Computed values

triclinic CuWO4 (P-1) by BLYP → elastic tensor component C33 140 GPa, elastic tensor component C44 57.8 GPa, elastic tensor component C66 55.1 GPa
hcp thulium by MS2 → elastic tensor component C33 96.9 GPa, elastic tensor component C44 32.4 GPa, elastic tensor component C66 33.5 GPa; vs expt.: C33 81.5 GPa (ultrasonic velocities at room temperature), C44 28.2 GPa (ultrasonic velocities at room temperature)
bismuthinite (Bi2S3) (Pnma) by r2SCAN+D3 → elastic tensor component C33 67.9 GPa, elastic tensor component C44 33.8 GPa, elastic tensor component C66 6.7 GPa
B2 nickel monoaluminide (Pm-3m, #221) by rev-vdW-DF2 → elastic tensor component C33 214 GPa, elastic tensor component C44 117 GPa, elastic tensor component C66 117 GPa; vs expt.: C44 116.8 GPa (single crystal)
fcc copper by LDA → elastic tensor component C33 234 GPa, elastic tensor component C44 100 GPa, elastic tensor component C66 100 GPa; vs expt.: C44 75 GPa (single crystal, 300 K), C66 75.2 GPa (single crystal)
B2 MgY (Pm-3m, #221) by LDA → elastic tensor component C33 58.0 GPa, elastic tensor component C44 41.9 GPa, elastic tensor component C66 41.9 GPa; vs expt.: C44 39 GPa
pyrite cobalt disulphide by OFR2 → elastic tensor component C33 221 GPa, elastic tensor component C44 77.6 GPa, elastic tensor component C66 77.6 GPa
alpha-Fe2O3 (R-3c) by BLYP → elastic tensor component C33 246 GPa, elastic tensor component C44 52.0 GPa, elastic tensor component C66 68.5 GPa; vs expt.: C33 299.2 GPa (single crystal, 298 K, ultrasonic), C44 85.69 GPa (hematite, single crystal, 298 K), C66 93.5 GPa (hematite, single crystal)
pyrite-type platinum diarsenide by PBE+D3 → elastic tensor component C33 319 GPa, elastic tensor component C44 72.4 GPa, elastic tensor component C66 72.4 GPa
AlTi2N MAX phase by rev-vdW-DF2 → elastic tensor component C33 291 GPa, elastic tensor component C44 130 GPa, elastic tensor component C66 124 GPa
corundum-type dititanium trioxide (R-3c, #167) by rVV10 → elastic tensor component C33 300 GPa, elastic tensor component C44 91.4 GPa, elastic tensor component C66 85.8 GPa
Ca4LaO(BO3)3 (Cm) by vdW-DF-cx → elastic tensor component C33 154 GPa, elastic tensor component C44 29.5 GPa, elastic tensor component C66 45.2 GPa
zinc-blende copper monobromide by HSEsol → elastic tensor component C33 59.0 GPa, elastic tensor component C44 18.7 GPa, elastic tensor component C66 18.7 GPa; vs expt.: C44 14.7 GPa
KTaO3 (potassium metatantalate) (Pm-3m, #221) by optB88-vdW → elastic tensor component C33 436 GPa, elastic tensor component C44 100 GPa, elastic tensor component C66 100 GPa; vs expt.: C44 99 GPa (cubic perovskite, single crystal, Brillouin scattering)
CoP3 (cobalt triphosphide) (Im-3, #204) by HSE06 → elastic tensor component C33 350 GPa, elastic tensor component C44 129 GPa, elastic tensor component C66 129 GPa
Rh (elemental rhodium) (Fm-3m, #225) by optB86b-vdW → elastic tensor component C33 439 GPa, elastic tensor component C44 196 GPa, elastic tensor component C66 196 GPa; vs expt.: C44 184 GPa (fcc, 300 K)
perovskite KMgF3 (Pm-3m) by LAK → elastic tensor component C33 166 GPa, elastic tensor component C44 52.8 GPa, elastic tensor component C66 52.8 GPa; vs expt.: C44 49.83 GPa
zinc-blende aluminum monophosphide by vdW-DF3-opt2 → elastic tensor component C33 127 GPa, elastic tensor component C44 61.5 GPa, elastic tensor component C66 61.5 GPa
η-Ni3Ti (P63/mmc, #194) by OFR2 → elastic tensor component C33 403 GPa, elastic tensor component C44 94.4 GPa, elastic tensor component C66 112 GPa
BaB6 (barium boride) (Pm-3m, #221) by vdW-DF2 → elastic tensor component C33 354 GPa, elastic tensor component C44 106 GPa, elastic tensor component C66 106 GPa
orthorhombic osmium diboride (Pmmn, #59) by SCAN → elastic tensor component C33 793 GPa, elastic tensor component C44 181 GPa, elastic tensor component C66 211 GPa
fcc gold by optB88-vdW → elastic tensor component C33 154 GPa, elastic tensor component C44 24.1 GPa, elastic tensor component C66 24.1 GPa; vs expt.: C44 42.4 GPa (single crystal, 300 K)
AlB2-type titanium diboride (P6/mmm, #191) by vdW-DF3-opt2 → elastic tensor component C33 457 GPa, elastic tensor component C44 266 GPa, elastic tensor component C66 293 GPa; vs expt.: C33 458.1 GPa (single crystal, 300 K), C44 250 GPa (single crystal), C66 302.7 GPa (resonant ultrasound spectroscopy)
CaF2 (calcium difluoride) (Fm-3m, #225) by HSEsol → elastic tensor component C33 175 GPa, elastic tensor component C44 36.1 GPa, elastic tensor component C66 36.1 GPa; vs expt.: C44 33.92 GPa (single crystal), C66 33.8 GPa (fluorite, single crystal)
NdScO3 (Pnma) by LDA → elastic tensor component C33 303 GPa, elastic tensor component C44 90.4 GPa, elastic tensor component C66 108 GPa
zircon-type holmium vanadate by vdW-DF3-opt2 → elastic tensor component C33 320 GPa, elastic tensor component C44 47.3 GPa, elastic tensor component C66 18.3 GPa; vs expt.: C33 310.5 GPa, C44 48.5 GPa, C66 16.1 GPa
hedenbergite (FeCaSi2O6) by r2SCAN0 → elastic tensor component C33 279 GPa, elastic tensor component C44 71.7 GPa, elastic tensor component C66 27.8 GPa
CdSb (cadmium monoantimonide) (Pbca, #61) by rVV10 → elastic tensor component C33 63.1 GPa, elastic tensor component C44 11.8 GPa, elastic tensor component C66 17.7 GPa
CuSe3Br (Pmna, #53) by r²SCAN → elastic tensor component C33 47.4 GPa, elastic tensor component C44 13.9 GPa, elastic tensor component C66 6.0 GPa
skutterudite rhodium triantimonide by BLYP → elastic tensor component C33 144 GPa, elastic tensor component C44 41.6 GPa, elastic tensor component C66 41.6 GPa
hexagonal close-packed osmium by r2SCAN+D3 → elastic tensor component C33 911 GPa, elastic tensor component C44 280 GPa, elastic tensor component C66 281 GPa; vs expt.: C33 819.9 GPa (single crystal, 300 K), C44 259.2 GPa (single crystal, 300 K), C66 268 GPa (single crystal)
Lu (P63/mmc) by r2SCANh → elastic tensor component C33 121 GPa, elastic tensor component C44 39.0 GPa, elastic tensor component C66 35.1 GPa; vs expt.: C33 80.86 GPa (hcp, single crystal, 300 K), C44 26.79 GPa (single crystal, ultrasonic), C66 28.5 GPa (hcp, single crystal, 147.4 K)